We ran DFT-PBE on zinc-blende GaP (F-43m) and found that its longitudinal speed of sound is 6.02 km/s, its transverse speed of sound is 3.58 km/s and its Debye temperature is 426 K. In experiments on it, the longitudinal speed of sound is 6.32 km/s (298 K), the transverse speed of sound is 3.75 km/s and the Debye temperature is 445 K (zincblende).

When B1 rubidium bromide (on the r2SCAN+rVV10 structure) is calculated with DFT-HSE06, the computed band gap is 5.52 eV. In experiments on it, the band gap is 7.2 eV (NaCl structure).

We ran OFR2 on Th7Rh3 (P63mc) and found that its lattice constant a is 9.913 Å and its lattice constant c is 6.232 Å. Experimentally, it has a = 10.031, c = 6.287 Å (D102).

When Hg2SO4 (P2/c) is calculated with r2SCANh, the energy of formation is -1.07 eV per atom. Experiment gives it a formation enthalpy of -740 kJ/mol (298.15 K, CODATA evaluation of measurements).

We ran DFT-PBE on orthorhombic tungsten ditelluride and found that its net moment is 0.00 μB per atom.

We ran MS2 on zircon-type cerium vanadate and found that its bulk modulus is 109 GPa. Measurements on it find a bulk modulus of 125 GPa (zircon, powder, 300 K, high-pressure synchrotron XRD).

When β-strontium cyanamide is calculated with r2SCANh, the volume is 17.1 Å³ per atom. As measured, SrCN2 (R-3m) has a volume of 17.12 Å³/atom (293 K, diffraction).

We ran SCAN on SbF3 (antimony trifluoride) (Ama2) and found that its lattice constant a is 7.207 Å, its lattice constant b is 7.352 Å and its lattice constant c is 4.817 Å. As measured, it has a = 7.26, b = 7.46, c = 4.95 Å (diffraction, on the paper's own axes).

When defect chalcopyrite ZnGa2S4 (I-4) (on the r2SCAN structure) is calculated with QSGW, the computed band gap is 4.51 eV.

We ran MS2 on MAX-phase Ti2GeC and found that its longitudinal speed of sound is 7.59 km/s, its transverse speed of sound is 4.56 km/s and its Debye temperature is 636 K. In experiments on it, the Debye temperature is 625 K (211 MAX phase, calorimetric).

We ran rVV10 on WCl4 (C2/m) and found that its net moment is 0.00 μB per atom.

We ran rev-vdW-DF2 on rock salt silver bromide and found that its volume is 23.9 Å³ per atom. In experiments on it, the volume is 24.07 Å³/atom (diffraction).

When CaWO4 (calcium tungstate) (I41/a) is calculated with r2SCAN0, the elastic constant C33 is 140 GPa, the elastic constant C44 is 35.6 GPa and the elastic constant C66 is 44.4 GPa. Experimentally, CaWO4 (I41/a) has a C33 of 127 GPa (tetragonal, single crystal, 298 K), a C44 of 33.609 GPa (single crystal) and a C66 of 44.9 GPa (single crystal, 293 K).

When Sr2ZnSn2OS6 (P-421m) is calculated with DFT-PBEsol, the energy of formation is -1.24 eV per atom.

We ran HSE06+D3 on B1 strontium telluride and found that its bulk modulus is 39 GPa. As measured, it has a bulk modulus of 39.5 GPa (powder).

When β-germanium disulfide (P21/c) is calculated with DFT-r2SCAN, the computed band gap is 2.68 eV. In experiments on GeS2 (amorphous), the optical gap is 3.2 eV (298 K, approximate).

We ran revPBE+D3 on fluorite-type lanthanum dihydride (Fm-3m) and found that its energy of formation is -0.65 eV per atom. In the lab, it shows a formation enthalpy of -208 kJ/mol (298 K).

We ran SCAN on FeB-type YPt and found that its lattice constant a is 7.116 Å, its lattice constant b is 4.428 Å and its lattice constant c is 5.532 Å.

When rutile manganese(II) fluoride is calculated with LAK, the lattice constant a is 4.879 Å and the lattice constant c is 3.314 Å. In the lab, it shows a = 4.87, c = 3.31 Å (tetragonal).

When Ba3ThSe7 (Imm2) (on the r2SCAN+rVV10 structure) is calculated with G0W0@r2SCAN, the computed band gap is 2.28 eV.

When 1T-titanium disulfide is calculated with DFT (LDA), the energy of formation is -1.39 eV per atom. In experiments on TiS2 (P-3m1), the formation enthalpy is -400.8 kJ/mol, or -1.385 eV/atom (298.15 K).

We ran HSEsol on rock-salt SrS (Fm-3m) and found that its TO phonon at Γ is 189 cm⁻¹. Experimentally, it has a zone-centre TO phonon of 185 cm⁻¹.

When rock salt cerium monosulfide is calculated with PBE+D3, the lattice constant a is 5.618 Å. In experiments on it, a = 5.78 Å (NaCl type).

When monoclinic GaTe (C2/m) (on the r2SCAN+rVV10 structure) is calculated with evGW0, the computed least direct gap is 2.05 eV. Measurements on GaTe (C2/m) find a band gap of 1.8 eV (monoclinic, direct).

We ran r2SCAN+D3 on KIO4 (potassium periodate) (I41/a) and found that its electronic permittivity is 2.69.

When zinc-blende GaAs (F-43m) is calculated with revPBE, the elastic constant C33 is 94.2 GPa, the elastic constant C44 is 49.4 GPa and the elastic constant C66 is 49.4 GPa. As measured, GaAs (F-43m) has a C44 of 59.4 GPa (zinc blende).

When rock salt barium selenide is calculated with revTPSS (remark: without LO-TO splitting), the top optical phonon is 106 cm⁻¹. Experimentally, BaSe (Fm-3m) has a highest zone-centre phonon of 100 cm⁻¹ (infrared reflection TO mode).

We ran HSEsol on YAH (yttrium orthoaluminate) and found that its energy of formation is -3.47 eV per atom. In experiments on YAlO3 (perovskite, Pnma), the formation enthalpy is -1813.4 kJ/mol, or -3.7589 eV/atom (298 K).

We ran DD-RSH-CAM with spin-orbit coupling on rock-salt CsF (Fm-3m) (on the r2SCAN structure) and found that its computed least direct gap is 10.98 eV.

When pyrophanite (MnTiO3) (R-3) is calculated with PBE+U (remark: the highest polar mode's), the TO phonon at Γ is 657 cm⁻¹.

When TbScO3 (Pnma) (on the r2SCAN structure) is calculated with G0W0@r2SCAN (remark: 4f levels left out), the computed band gap is 7.16 eV. Measurements on TbScO3 (Pnma) find an optical gap of 5.61 eV (extrapolated as a direct edge, at an unstated temperature, by spectroscopic ellipsometry, on a film).

We ran r2SCAN-L on chalcopyrite copper aluminum diselenide and found that its lattice constant a is 5.612 Å and its lattice constant c is 11.050 Å. Experiment gives CuAlSe2 (I-42d) a = 5.61, c = 10.92 Å (chalcopyrite, 298 K).